Calculated properties

- Mg2NbN3 (magnesium niobium nitride) in Fddd: r2SCAN ρ 4.88 g cm⁻³, cohesive energy 5.26 eV per atom
- LiMg6GaO8 (lithium magnesium gallium oxide) in P4/mmm: AFQMC on the volume (with the RPA's size correction) AFQMC bulk modulus 148 GPa, equilibrium volume V0 from auxiliary-field QMC 9.26 Å3/atom, ΔV/V (AFQMC − DFT) 0.8 %
- (120)-oriented orthorhombic perovskite FeTmO3 surface: r²SCAN+U surface formation energy 1.60 J/m²
- Hf2ON2 in C2/c: HSE06 volume per atom 12.5 Å3/atom
- FeVO3 (iron vanadium oxide) in C2/m: r2SCAN ρ 5.04 g cm⁻³, energy above the convex hull of competing phases 43 meV/atom, cohesive energy 5.72 eV per atom
- CuFeSc2O5 (copper iron scandium oxide) in P63/mmc: r²SCAN+U stabilization energy of the most stable spin configuration found, collinear or not, relative to the trial's own configuration 16.3 meV per magnetic atom, frozen-geometry noncollinear (NCL) energy gain 21.4 meV per magnetic atom, spin-spin angle θij of the nearest noncollinear pair 120 °, energy gain of noncollinear order over the lowest collinear state 16.3 meV per magnetic atom, stabilisation energy of non-coplanar magnetic order with respect to the lowest-energy planar or collinear order 0.0 meV per magnetic atom, energy gain of the most stable spin configuration, collinear or otherwise, over ferromagnetic alignment 253 meV per magnetic atom
- Mn2Si (manganese silicide) in Fm-3m: r2SCAN volume per atom 16.5 Å3/atom
- ScC3Bi4 in P3: r²SCAN+rVV10 formation energy from the elements -0.17 eV per atom
- anatase-type ZrO2 in I41/amd: r²SCANh volume per atom 14.3 Å3/atom [observed: ZrO2 (P21/c): volume 11.88 Å³/atom (diffraction)]
- NaMn2O4 (sodium manganese oxide) in Pnma: r²SCAN+U volume per atom 10.1 Å3/atom
- V2Ta4Sr6BaO21 in C2: r2SCAN compression modulus 134 GPa
- CuSc2TaN4 (copper scandium tantalum nitride) in Pbca: r2SCAN volume per atom 12.0 Å3/atom
- Li2Fe3Si3 (lithium iron silicide) in P4/nmm: r2SCAN computed bandgap energy 0.00 eV
- Nb2O3I4 in C2/c: DD-r²SCANH with spin-orbit coupling smallest vertical gap relative to the band gap Eg, both from DD-r2SCANH 0.02 eV
- MgSb2SiTe6 in P-3: r²SCAN+rVV10 volume per atom 31.3 Å3/atom
- ZrNbWN5 (zirconium niobium tungsten nitride) in P-1: r2SCAN volume per atom 13.4 Å3/atom
- InMoO3 (indium molybdenum oxide) in R3c: HSEsol computed bandgap energy 1.20 eV
- VCoB (vanadium cobalt boride) in Pnma: r2SCAN ρ 7.16 g cm⁻³, energy above the convex hull of competing phases 103 meV/atom, cohesive energy 5.70 eV per atom, electronic density of states at the Fermi level N(EF) 0.76 per eV per atom
- WMo2N3 (tungsten molybdenum nitride) in P63mc: r2SCAN volume per atom 10.1 Å3/atom
- Pt3Au4O8 in R-3m: the learned potential PET-MAD, at its own relaxed structure and not DFT's mean atomic volume of the MLFF-optimized structure 13.53 Å3/atom, MLIP formation energy (MLIP-relaxed structures) -0.335 eV per atom, machine-learned force field energy above the hull of competing phases at MLFF-optimised geometries 61 meV/atom
- BiSb2Se5 in C2/m: r²SCAN+rVV10 formation energy from the elements -0.29 eV per atom
- TiGe (titanium germanide) in Pnma: PBEsol G 81 GPa, E 203 GPa
- hexagonal Laves phase Fe2Ti: r2SCAN ρ 6.64 g cm⁻³, energy above the convex hull of competing phases 7 meV/atom, cohesive energy 4.88 eV per atom, electronic density of states at the Fermi level N(EF) 0.51 per eV per atom
- Ca3N2 (calcium nitride) in R32: r2SCAN r2SCAN high-frequency relative permittivity 6.25